Calculated properties

hexagonal tungsten monocarbide [P63/mmc] by rSCAN → heat of formation 0.0 eV/atom [experiment: WC (P-6m2): formation enthalpy = -40.47 kJ/mol (298.15 K)]
trigonal WMo5N3 [P3m1] by r2SCAN+SOC → electronic density of states near the Fermi level (within about 0.2 eV) 0.523 states/eV per atom
R-niobia [C2/m] by TASK → orientationally averaged effective hole mass (harmonic average) 1.982 m_e
CrCu2ZnN [P4/mmm] by r²SCAN (remark: doubtful) → element-resolved orbital moment for the most magnetic element -0.016 μ_B
Ag3Pd5 [C2/m], C2/m order with 46% unlike pairs by LDA → electronic density of states near the Fermi level (within about 0.2 eV) 0.852 states/eV per atom, energy relative to the ordered Imm2 structure -10.89 meV per atom
trigonal Zr3NbAl2C2 [P3m1] by WC → electronic density of states near the Fermi level (within about 0.2 eV) 0.377 states/eV per atom
Sr6N2BiAs [Fm-3m] by optB88-vdW (remark: doubtful: it includes the strain energy of another functional's geometry) → heat of formation -1.0 eV/atom
orthorhombic Ta2Zn [Fmmm] by vdW-DF-cx → volume 16 Å3/atom
Cu3Au-type Pd3Sn, under biaxial strain of +3% in the (111) plane by r²SCAN → calculated E_g 0.0 eV
Ba2BiPO6 [Fm-3m] by PBEsol → Hill-averaged shear modulus G_H 72.78 GPa, modulus of elasticity (Hill average) 188.1 GPa, Voigt-Reuss-Hill Poisson ratio ν_VRH 0.292, longitudinal wave velocity of the polycrystalline aggregate 5.721 km/s, transverse acoustic velocity v_T in polycrystalline form 3.100 km/s
monoclinic ZrTiSSe3 [Pm], uniaxially strained by +1% along [001] by HSE06 → calculated E_g 0.5 eV
monoclinic Li2HgSiSSe3 [Cm] by MACE-MPA-0 (machine-learned potential) → lowest optical phonon frequency at Γ (imaginary shown as negative) 33.28 cm^-1
tetragonal Cu2CoCl4 [I-42m] by mTASK → max. atomic spin moment m_s 2.644 μ_B
rhombohedral NaNCO [R3m], +2.4% biaxial strain parallel to (0001), zero out-of-plane strain by TASK → m_e* 0.66 m_e
NiAs-type BaO [P63/mmc], at 16 GPa by rigid-ion Morse (force field) → volume 17 Å3/atom
tetragonal YZrN2 [P4/mmm] by PBEsol → electronic density of states near the Fermi level (within about 0.2 eV) 0.228 states/eV per atom, average Fermi velocity 8.805 10⁵ m/s, Hill-averaged shear modulus G_H 156.2 GPa, modulus of elasticity (Hill average) 378.4 GPa, elastic modulus C11 413.2 GPa, elastic modulus C12 146.6 GPa
tetragonal Ba2Cu2NiO2Se2 [I4/mmm] by HSE06 (remark: doubtful: it includes the strain energy of another functional's geometry) → heat of formation -1.5 eV/atom
orthorhombic TiNbCo3Al3 [Pmm2], at the lattice parameters of TiNbRu3Al3 by BLYP → electronic density of states near the Fermi level (within about 0.2 eV) 1.189 states/eV per atom, spin polarization near the Fermi level -21.81 %, max. atomic spin moment m_s 1.225 μ_B
TaCu3Al [Cmcm] by MACE-MPA-0 (machine-learned potential) (remark: doubtful: it relaxed to a cell whose proportions differ from the given one's by over 8%) → Hill-averaged shear modulus G_H 46.41 GPa, modulus of elasticity (Hill average) 126.1 GPa, Voigt-Reuss-Hill Poisson ratio ν_VRH 0.358, longitudinal wave velocity of the polycrystalline aggregate 4.689 km/s, transverse acoustic velocity v_T in polycrystalline form 2.205 km/s, Debye temperature from elastic constants 307.6 K
triclinic C26H8Br2F14N2O4 [P-1], under 2 GPa by rVV10 (remark: doubtful) → orientationally averaged effective hole mass (harmonic average) 4.807 m_e
orthorhombic indium(III) antimonide [Pmna], +3% uniaxial deformation along [001], cell otherwise fixed by PBEsol (remark: doubtful) → energy relative to the unstrained structure 8.330 meV per atom
orthorhombic BaAg2SiTe3Se [Cmm2] by r²SCAN → orientationally averaged effective hole mass (harmonic average) 0.404 m_e
Rb4Mg2SnSi [Amm2] by mBEEF → volume 41 Å3/atom
tetragonal AuZn2Sn [P4/mmm], at the lattice parameters of AuZn2Ag by TM → electronic density of states near the Fermi level (within about 0.2 eV) 0.323 states/eV per atom
monoclinic Rh4NiPtAl6 [C2/m] by SOGGA11 → electronic density of states near the Fermi level (within about 0.4 eV) 0.340 states/eV per atom
orthorhombic Ti3NbMn4 [Pmmm] by PET-OMat-S (machine-learned potential) → energy relative to the ordered Fmmm structure 5.271 meV per atom
hexagonal LaGa2 [P6/mmm], under biaxial strain of -1.2% in the (11-20) plane by PET-MAD-S 1.6 (machine-learned potential) → volume 23 Å3/atom [experiment: unstrained LaGa2 (P6/mmm): volume = 23.72 Å³/atom (293 K, diffraction)]
B2 strontium monoselenide by WC → orientationally averaged effective hole mass (harmonic average) 0.330 m_e
Mg8SeTe7 [Pmm2] by CHGNet 0.3.0 (machine-learned potential) → volume 34 Å3/atom
Ta2Ga [I4/mmm], on the lattice of Ta2Cd by r²SCAN → electronic density of states near the Fermi level (within about 0.2 eV) 0.900 states/eV per atom, average Fermi velocity 3.411 10⁵ m/s
orthorhombic BeZn2Te3 [Cmc21] by LDA → heat of formation -0.4 eV/atom
tetragonal CoRu8 [I4/mmm] by HSE06 → calculated E_g 0.0 eV